Computed values

| Crystal | Symmetry | Theory | Volume [Å^3/atom] | measured |
|---|---|---|---|---|
| ZrPtS2Se2 | Pm, #6 | PET-OMAD-S+D3(BJ) (machine-learned potential) | 19.7 | - |
| GeSe2 | I-42d | DFT-PBE | 29.4 | - |
| ordered Al0.5In0.5CuO2 | P-3m1, #164 | DFT (r2SCAN) | 11.8 | - |
| Ti2TaVSi8 | C222, #21 | DFT-PBEsol | 13.6 | - |
| cubic perovskite SrTiO3 | - | DFT-PBEsol | 11.9 | volume 11.91 Å³/atom (diffraction) |
| gamma-P3N5 | Imm2 | SevenNet-0 (machine-learned potential) | 9.5 | volume 9.25 Å³/atom (diffraction) |
| HfZrS4 | C2/m | PBE+D3(BJ) | 21.7 | - |
| cubic perovskite BaZrO3 | - | PET-MAD-S 1.6 (machine-learned potential) | 14.8 | volume 14.73 Å³/atom (diffraction) |
| ordered Al0.7In0.1Ga0.2P | Pm, #6 | DFT-PBE | 21.4 | - |
| IrPtCo2Ni4Si8 | Cm, #8 | PW91 | 13.0 | - |
| cristobalite-type BAsO4 | I-4 | DFT-PBEsol | 11.6 | volume 11.26 Å³/atom (diffraction) |
| ZrSi7C8 | P3m1, #156 | PET-OMat-S (machine-learned potential) | 11.2 | - |